First-principles data

crystal & symmetry & system & method & remark & result & observed \\
\hline
β-NaS & P63/mmc & - & r2SCAN meta-GGA & - & unit-cell edge length a 4.443 angstrom; unit-cell edge length c 10.18 angstrom; mass density 2.101 g cm⁻³; average nearest-neighbor distance 2.510 angstrom; minimum distance from S to its nearest neighbors 2.152 angstrom; distance from sulfur to the furthest atom in its first coordination sphere 2.152 angstrom & a = 4.494, c = 10.228 Å (X-ray rotation and powder photographs), density 2.05 g/cm³ (β, Li2O2 type) \\
anatase-type tin dioxide & - & - & DFT (PBEsol) & - & unit-cell edge length a 4.015 angstrom; unit-cell edge length c 10.26 angstrom; mass density 6.051 g cm⁻³; average nearest-neighbor distance 2.065 angstrom & SnO2 (tetragonal, hexagonal or orthorhombic): density 6.95 g/cm³ \\
CoNi3Si8 & Pmmm & -1.5% biaxial strain in the (001) plane & r2SCAN meta-GGA & - & unit-cell edge length a 3.733 angstrom; cell length b 5.235 angstrom; unit-cell edge length c 7.660 angstrom; mass density 5.098 g cm⁻³; average nearest-neighbor distance 2.286 angstrom; minimum distance from Ni to its nearest neighbors 2.284 angstrom & - \\
Ba$_3$CrO$_5$ & #140 & - & PBE+U & - & unit-cell edge length a 7.354 angstrom; unit-cell edge length c 11.82 angstrom & a = 7.303, c = 11.67 Å (Guinier powder XRD) \\
FePdAgIn & #216 & at a pressure of 4 GPa & DFT (PBEsol) & - & unit-cell edge length a 6.278 angstrom; mass density 10.34 g cm⁻³; average nearest-neighbor distance 2.718 angstrom; minimum distance from Ag to its nearest neighbors 2.718 angstrom; distance from silver to the furthest atom in its first coordination sphere 2.718 angstrom; relative change in volume ΔV/V$_0$ -2.670 % & - \\
CdZn7Te8 & R3m & -1% biaxial strain in the (0001) plane & DFT (PBE) & - & unit-cell edge length a 4.362 angstrom; unit-cell edge length c 87.08 angstrom; mass density 5.522 g cm⁻³; average nearest-neighbor distance 2.680 angstrom; minimum distance from Te to its nearest neighbors 2.667 angstrom; distance from tellurium to the furthest atom in its first coordination sphere 2.842 angstrom & - \\
η-AuSn$_4$ & #68 & -0.8% equibiaxial strain in (010) & DFT (PBE) & - & unit-cell edge length a 6.617 angstrom; cell length b 12.05 angstrom; unit-cell edge length c 6.500 angstrom; mass density 8.606 g cm⁻³; average nearest-neighbor distance 2.898 angstrom; minimum distance from Sn to its nearest neighbors 2.898 angstrom & AuSn4 (Ccce): a = 6.516 Å (298 K, Bond X-ray diffractometry, on the paper's own axes); unstrained AuSn4 (η, PtSn4 type, Aea2): density 9.2 g/cm³ \\
Li$_2$PbNAs & #123 & - & DFT (PBE) & - & unit-cell edge length a 4.166 angstrom; unit-cell edge length c 4.733 angstrom; mass density 6.267 g cm⁻³; average nearest-neighbor distance 2.312 angstrom; minimum distance from Pb to its nearest neighbors 2.367 angstrom; distance from lead to the furthest atom in its first coordination sphere 2.367 angstrom & - \\
CdGeO$_2$ & #99 & at a pressure of 1 GPa & r2SCAN+rVV10 & - & unit-cell edge length a 3.679 angstrom; unit-cell edge length c 3.979 angstrom; mass density 6.694 g cm⁻³; average nearest-neighbor distance 2.066 angstrom & - \\
CoCuSb6 & Pmn21 & - & PBE+D3(BJ) & - & unit-cell edge length a 4.018 angstrom; cell length b 8.235 angstrom; unit-cell edge length c 10.88 angstrom; mass density 7.866 g cm⁻³; average nearest-neighbor distance 2.625 angstrom; minimum distance from Co to its nearest neighbors 2.603 angstrom & - \\
SnPBr & #156 & at a pressure of 0.5 GPa & r2SCAN+rVV10 & - & unit-cell edge length a 3.866 angstrom; unit-cell edge length c 6.110 angstrom; mass density 4.821 g cm⁻³; average nearest-neighbor distance 2.679 angstrom; minimum distance from P to its nearest neighbors 2.517 angstrom; distance from phosphorus to the furthest atom in its first coordination sphere 2.517 angstrom & - \\
Mn$_2$GeMoO$_7$ & #8 & -2% equibiaxial strain in (001) & DFT (PBEsol) & - & unit-cell edge length a 6.394 angstrom; cell length b 8.552 angstrom; unit-cell edge length c 5.168 angstrom; mass density 4.681 g cm⁻³; average nearest-neighbor distance 1.822 angstrom; minimum distance from Ge to its nearest neighbors 1.751 angstrom & - \\
LaB3O6 & C2 & - & DFT (PBE) & - & unit-cell edge length a 6.346 angstrom; cell length b 6.074 angstrom; unit-cell edge length c 6.665 angstrom; mass density 3.688 g cm⁻³; average nearest-neighbor distance 1.481 angstrom; conventional-cell β 110.4 deg & LaB3O6 (C2/c): density 4.219 g/cm³ (single crystal, calculated from X-ray cell) \\
Y$_2$GeSiO$_7$ & #6 & -1% equibiaxial strain in (001) & DFT (PBE) & - & unit-cell edge length a 5.157 angstrom; cell length b 8.076 angstrom; unit-cell edge length c 7.585 angstrom; mass density 4.369 g cm⁻³; average nearest-neighbor distance 1.784 angstrom; minimum distance from Y to its nearest neighbors 2.206 angstrom & - \\
LaPt$_3$Ga$_2$ & #191 & - & r2SCAN meta-GGA & - & unit-cell edge length a 5.636 angstrom; unit-cell edge length c 3.992 angstrom; mass density 13.06 g cm⁻³; average nearest-neighbor distance 2.688 angstrom; minimum distance from Pt to its nearest neighbors 2.575 angstrom; distance from platinum to the furthest atom in its first coordination sphere 2.818 angstrom & - \\
wurtzite GaN & P63mc & -1% biaxial strain in the (0001) plane & DFT (PBEsol) & - & unit-cell edge length a 3.150 angstrom; unit-cell edge length c 5.208 angstrom; mass density 6.215 g cm⁻³; average nearest-neighbor distance 1.933 angstrom; minimum distance from Ga to its nearest neighbors 1.933 angstrom; distance from gallium to the furthest atom in its first coordination sphere 1.948 angstrom & unstrained GaN (wurtzite, P63mc): a = 3.189, c = 5.186 Å (quoted experimental value), density 6.15 g/cm³ (300 K) \\
ordered GaSe$_{0.25}$S$_{0.75}$ & #156 & - & PBE+D3(BJ) & - & unit-cell edge length a 3.633 angstrom; unit-cell edge length c 15.54 angstrom; mass density 4.243 g cm⁻³; average nearest-neighbor distance 2.375 angstrom; minimum distance from Ga to its nearest neighbors 2.353 angstrom; distance from gallium to the furthest atom in its first coordination sphere 2.449 angstrom & - \\
Pt2GeSi & Pmn21 & +0.75% uniaxial strain along [010] & DFT (PBEsol) & - & unit-cell edge length a 3.614 angstrom; cell length b 5.748 angstrom; unit-cell edge length c 5.992 angstrom; mass density 13.10 g cm⁻³; average nearest-neighbor distance 2.462 angstrom; minimum distance from Ge to its nearest neighbors 2.501 angstrom & - \\
hexagonal SbVAs2F2 & P-6m2, no. 187 & - & PBE+D3(BJ) & - & unit-cell edge length a 2.999 angstrom; unit-cell edge length c 12.78 angstrom; mass density 6.014 g cm⁻³; average nearest-neighbor distance 2.512 angstrom; minimum distance from F to its nearest neighbors 2.422 angstrom; distance from fluorine to the furthest atom in its first coordination sphere 2.422 angstrom & - \\
In$_2$GaN$_3$ & #156 & -1.5% equibiaxial strain in (0001) & DFT (PBEsol) & - & unit-cell edge length a 3.365 angstrom; unit-cell edge length c 16.91 angstrom; mass density 6.834 g cm⁻³; average nearest-neighbor distance 2.034 angstrom; minimum distance from Ga to its nearest neighbors 1.921 angstrom; distance from gallium to the furthest atom in its first coordination sphere 2.030 angstrom & - \\
ZrRuCo2Si4 & Pm & at 8 GPa & DFT (PBEsol) & - & unit-cell edge length a 4.341 angstrom; cell length b 3.918 angstrom; unit-cell edge length c 5.975 angstrom; mass density 6.905 g cm⁻³; average nearest-neighbor distance 2.312 angstrom; average distance from the Ru site to its 6 nearest neighbors 2.522 angstrom & - \\
Ca$_4$VCr$_2$O$_{10}$ & #8 & - & PBE+U & - & unit-cell edge length a 5.394 angstrom; cell length b 27.35 angstrom; unit-cell edge length c 3.827 angstrom; conventional-cell β 134.7 deg & - \\
MgCo$_7$O$_8$ & #156 & uniaxial strain ∥ [0001]: +0.75% & DFT (PBE) & not the ground state & unit-cell edge length a 3.230 angstrom; unit-cell edge length c 21.02 angstrom; mass density 4.939 g cm⁻³; average nearest-neighbor distance 1.969 angstrom; minimum distance from Co to its nearest neighbors 1.963 angstrom; distance from cobalt to the furthest atom in its first coordination sphere 2.004 angstrom & - \\
TiNb$_3$Ru$_8$Al$_4$ & #166 & +2.4% equibiaxial strain in (0001) & DFT (PBEsol) & - & unit-cell edge length a 4.418 angstrom; unit-cell edge length c 41.46 angstrom; mass density 8.836 g cm⁻³; average nearest-neighbor distance 2.578 angstrom; minimum distance from Ru to its nearest neighbors 2.553 angstrom; distance from ruthenium to the furthest atom in its first coordination sphere 2.704 angstrom & - \\